DFT results

Calculations on Sc substituting for Zr (site 1 of 2) in HfZr2GeO8 in Pm (1 in 4) with PBEsol yield a unit-cell edge length a of 6.299 angstrom, a unit cell dimension b of 3.902 angstrom, a unit-cell parameter c of 9.365 angstrom, an average distance from the impurity site to the 5 nearest atoms of 2.048 angstrom and an atomic volume change ΔΩ/Ω0 of -0.960 %.
Calculations on ordered Sn₀.₅Si₀.₅O₂ in Cmmm with PBE+D3 yield a calculated widest band gap in the vicinity of the Fermi level of 2.453 eV and a calculated energy of the lowest unoccupied state relative to the highest occupied state of 2.453 eV.
Calculations on N at the O position (site 1 of 2) in HfZrSi₂O₈ in I4̄ (1 in 16) with PBE yield a substitution energy of 4.93 eV.
With PBE, we obtain for the (112̄0) surface plane of thallium antimony telluride (TlSbTe₂) in R3̄m (9.0 Å film) a surface energy of 0.18 J m-2.
Calculations on the (1 1 0) surface plane of Ti₃MoCo₂ in Fmm2 (8.6 Å film) with PBE yield an average nearest-neighbor distance of 2.429 angstrom, a film thickness (nucleus to nucleus) of 7.405 angstrom and a minimum distance between any two atoms of 2.295 angstrom.
With r²SCAN, we obtain for Zr substituting for W in NbWCN in Pmm2 (under -4.5% of biaxial strain in the (010) plane (on the ordered crystal's own axes), 1 in 8) a N(E) within ~0.4 eV of EF of 0.181 states/eV per atom.
Calculations on the (112̄0) surface plane of HfZr₂NbN₄ in P6̄m2 (4.6 Å film) with PBEsol yield a N(E) within ~0.2 eV of EF of 0.752 states/eV per atom.
With PBEsol, we obtain for the (0 1 0) surface plane of MnFeB₂ in Pmc2₁ (12.1 Å film) an electron work function of 4.92 eV.
With HSE06@PBE, we obtain for a 2D sheet of H₄SnN₂F₂ in C2/m (2 layers) an ionisation energy of 6.81 eV.
With PBE, we obtain for the (11-20) surface of LiYGa4 in P-6m2 (8.7 Å film) a N(E) within ~0.2 eV of EF of 0.576 states/eV per atom.
Calculations on a neutral Sb vacancy (next to 3 Al and 1 Ga) in GaAl₅As₄Sb₂ in P1 (24-atom cell, from the pure elements) with PBE+D3(BJ) (remark: doubtful: it includes the strain energy of another functional's geometry) yield an E_f of 3.01 eV.
With PBEsol, we obtain for Ta₅NbC₆ in P2/m a N(E) within ~0.4 eV of EF of 0.317 states/eV per atom.
With HSE06, we obtain for a sheet of GaAlO3 in R3m (1 layer) a calculated energy gap of 3.08 eV. In the lab, GaAlO3 (alloy, R-3c) shows a band gap of 6.45 eV (film, XPS energy-loss onset).
Calculations on C at the N position in ferroelectric sodium nitrite (12.5% C) with HSE06@PBE yield a calculated widest band gap in the vicinity of the Fermi level of 2.752 eV, a calculated energy of the lowest unoccupied state relative to the highest occupied state of 2.752 eV, a net spin magnetic moment per cell of 1 Bohr magnetons and a maximum site-projected spin moment of 0.182 Bohr magnetons. Measurements on undoped NaNO2 (Imm2) find an optical gap of 3.14 eV (single crystal, 298 K, approximate, optical absorption edge).
Calculations on a neutral Bi vacancy (site 3 of 3) in Bi₃V₃N₈ in Pm (28-atom cell) with PBE (remark: doubtful: the moment doesn't fit the electron count, so bands are partly filled on this k-mesh) yield a net spin magnetic moment per cell of 2.332 Bohr magnetons and a maximum site-projected spin moment of 0.547 Bohr magnetons.
Calculations on the (1 0 1) surface plane of ordered Mg₂Si₀.₅Ge₀.₅ in P4/mmm (14.5 Å film) with r²SCAN yield an E_vac − E_CBM of 2.71 eV.
With PET-MAD-S 1.6 (machine-learned potential), we obtain for GaAl₄As₄Sb in R3m a lowest zone-center optical phonon frequency (negative if imaginary) of 43.48 1/cm.
Calculations on RuNbO₄ in Cmmm with PBEsol yield an average volume per atom of 11.0 Å^3/atom.
With PBEsol, we obtain for BaCu₂O₂ in I4₁/amd an ω_max(Γ) of the simulation cell of 611.7 1/cm.
With LDA, we obtain for Al4SiO8 in C2/m a harmonic mean of the directional hole effective masses of 7.045 m₀.
With PBEsol, we obtain for a neutral O interstitial in CGeSi14 in P-4m2 (32-atom cell) a calculated energy of the lowest unoccupied state relative to the highest occupied state of 0.190 eV.
Calculations on the (112̄0) surface plane of CoCu₃ in R3̄m (3.7 Å film) with PBEsol yield a N(E) within ~0.2 eV of EF of 0.634 states/eV per atom, an electron spin polarization in an energy window around EF of -52.60 % and a maximum site-projected spin moment of 1.828 Bohr magnetons.
With PET-OMat-S (machine-learned potential), we obtain for Ti2CrN3 in I4/mmm an incompressibility of 244 GPa.
Calculations on the (112̄0) surface plane of AuAg in P6̄m2 (4.4 Å film) with PBE yield an electron work function of 4.85 eV.
With r2SCAN+D3(BJ), we obtain for A-type lutetium oxide a calculated energy gap of 4.75 eV. Experimentally, Lu2O3 (cubic, Ia-3) has a band gap of 5.8 eV.
With HSE06@PBE, we obtain for the (110) surface of Zn2GeO4 in I-42d (12.6 Å film) a calculated min. direct gap of 3.915 eV. In the lab, bulk Zn2GeO4 (R-3) shows a band gap of 4.4 eV (powder, diffuse reflectance).
Calculations on gallium arsenide (GaAs) with PBE yield a polycrystalline shear modulus in the Voigt-Reuss-Hill approximation of 40.30 GPa, a polycrystalline Young's modulus (Hill) of 99.10 GPa, a single-crystal elastic constant C11 of 99.14 GPa, a single-crystal elastic constant C12 of 42.06 GPa, a single-crystal elastic constant C44 of 50.78 GPa and a Poisson's ratio from the Hill-averaged bulk and shear moduli of 0.230. In the lab, it shows a shear modulus of 46.6 GPa, a Young's modulus of 119 GPa (single crystal), a C11 of 118.8 GPa (zinc blende), a C12 of 53.2 GPa, a C44 of 59.6 GPa (zincblende) and a Poisson's ratio of 0.24.
Calculations on a neutral Ga-on-Sb antisite (site 2 of 2) in ordered GaAs₀.₆Sb₀.₄ in Cm (30-atom cell, from the pure elements) with PBE yield an E_f of 1.17 eV.
With MACE-MPA-0 (machine-learned potential), we obtain for IrPtNi₂Si₄ in Pm an incompressibility of 177 GPa.
Calculations on Cu substituting for Mn in rhodochrosite (MnCO3) in R-3c (1 in 8) with PBEsol yield a unit-cell edge length a of 4.730 angstrom, a unit-cell parameter c of 15.26 angstrom, an average distance from the impurity site to the 6 nearest atoms of 2.161 angstrom and an atomic volume change ΔΩ/Ω0 of -1.445 %.
Calculations on the (100) surface of LaAgOS in P4/nmm (16.4 Å film) with HSE06+D3(BJ)-ATM yield an E_vac − E_CBM of 2.47 eV.
Calculations on Ti₂Nb₂CN₃ in I4/mmm with PET-OMat-S (machine-learned potential) yield an average volume per atom of 10.5 Å^3/atom.